First-principles data

When C$_{32}$H$_{22}$CuN$_8$O$_4$S$_4$ (space group P1, No. 1) (at p = 2 GPa) is calculated with rVV10, the V/N is 10 Å³/atom. Experimentally, C32H22CuN8O4S4 (P1) at ambient pressure has a volume of 11.68 Å³/atom (293 K, diffraction).
When Mn (space group Fm$\bar{3}$m, No. 225) (at p = 10 GPa) is calculated with GGA-PBEsol, the V/N is 10 Å³/atom. In the lab, Mn (I-43m) at ambient pressure shows a volume of 12.20 Å³/atom (diffraction).
We ran r²SCAN on Nb7Ru (space group Im-3m) (+3% uniaxial strain along [001]) and found that its V/N is 17 Å³/atom.
When Pd2Cu7Sn3 (space group Imm2) is calculated with GGA-PBEsol, the V/N is 14 Å³/atom.
We ran PBEsol+D3 on Cd$_5$SeTe$_4$ (space group I$\bar{4}$, No. 82) and found that its V/N is 32 Å³/atom.
When TaVAl6 (space group Cmmm) (-2% biaxial strain in the (010) plane) is calculated with PET-OMat-S (machine-learned potential), the V/N is 15 Å³/atom.
When Fe$_2$NiB (space group I$\bar{4}$, No. 82) (+1% [001] uniaxial strain) is calculated with PET-OMat-S (machine-learned potential), the V/N is 10 Å³/atom.
We ran BEEF-vdW on RbCs$_5$As$_2$ (space group P3m1, No. 156) and found that its V/N is 53 Å³/atom.